First-principles data

Formula, Space group, System, Method, Remark, Result, observed
hexagonal YNaO2, "P63/mmc, No. 194", uniaxially strained by -1% along [11-20], DFT (PBEsol), -, volume per atom 13.8 Å³ per atom, unstrained YNaO2 (C2/c): volume 13.62 Å³/atom (diffraction)
cinnabar-type HgSe, "P3221, No. 154", (11-20)-plane biaxial strain: +1.5%, r2SCAN+D3(BJ), -, ε⊥ (normal to the (11-20) plane) -0.899 %, -
Ag2ZnSiO4, Pc, +1.5% biaxial strain in the (001) plane, PET-MAD-S 1.6 (machine-learned potential), -, strain energy 1.822 meV/atom; mean in-plane stress (negative in compression) 1.541 GPa, -
tetragonal Al2CoMo, "P4/mmm, No. 123", -, DFT (PBEsol), not the ground state; doubtful, theoretical electronic band gap 0.00 eV, -